Computed values

LaCu2Au [#123] was studied in vdW-DF3-opt1, where its calculated band-gap energy equals 0.00 eV.
dicalcium cuprate [#71] ([100] axis strained uniaxially by -2%) was studied in PBEsol (remark: without LO-TO splitting), where its highest-frequency Γ mode without LO–TO splitting equals 649 cm^-1. Experimentally, unstrained Ca2CuO3 (Immm) has a highest zone-centre phonon of 670 cm⁻¹ (powder, FTIR transmission).
Li2AlInSeS3 [#1] was studied in PBEsol, where its isotropic shear modulus μ (Hill approximation) equals 17.74 GPa, its VRH Young's modulus equals 46.55 GPa, its maximum phonon frequency at Γ (simulation cell) equals 426.7 cm^-1, its excess enthalpy over a mechanical mixture of C2 Li2Al2SeS3 and C2 Li2In2SeS3 equals -0.838 meV/atom, its VRH Poisson's ratio equals 0.312 and its longitudinal sound velocity v_l (polycrystalline) equals 4.534 km/s.
rutile tin(IV) oxide [#136] (-3.6% biaxial strain parallel to (100)) was studied in PBEsol (remark: without LO-TO splitting), where its highest-frequency Γ mode without LO–TO splitting equals 749 cm^-1. When unstrained SnO2 (rutile, P42/mnm) is measured, the highest zone-centre phonon is 779.5 cm⁻¹ (powder, 80 K, Raman spectroscopy).
CuSn3O4 [#38] was studied in LDA, where its electronic density of states near the Fermi level (within about 0.2 eV) equals 0.265 states/eV per atom.
SrCu [#166] was studied in HSE06, where its lowest q = 0 optical phonon frequency ν_opt (minus sign if imaginary) equals 68.39 cm^-1.
Within HSE06, LaMnSbO6 [#149] is found to have a lowest q = 0 optical phonon frequency ν_opt (minus sign if imaginary) of 120.2 cm^-1.
alpha-quartz SiO2 [P3221] was studied in WC, where its calculated smallest valence-to-conduction band gap at the same k-point equals 6.300 eV. In the lab, SiO2 (P42/mnm) shows an optical gap of 8.75 eV (single crystal, 290 K, optical absorption threshold).
Within PBEsol, LuCo4Ga [F-43m] is found to have a lowest q = 0 optical phonon frequency ν_opt (minus sign if imaginary) of 115.2 cm^-1.
Within PBEsol, hexagonal cadmium(II) selenide (-1% biaxial strain parallel to (10-10)) is found to have an energy difference ΔE with respect to the unstrained lattice of 1.388 meV/atom and a half-trace of the in-plane stress tensor (compression negative) of -0.682 GPa.
AgCuHgSiTe4 [I-4] was studied in r²SCAN+rVV10, where its average volume per atom equals 29.2 Å³/atom.
ZrTi2S3H3Br3 [#8] was studied in HSE06+D3, where its average volume per atom equals 16.4 Å³/atom.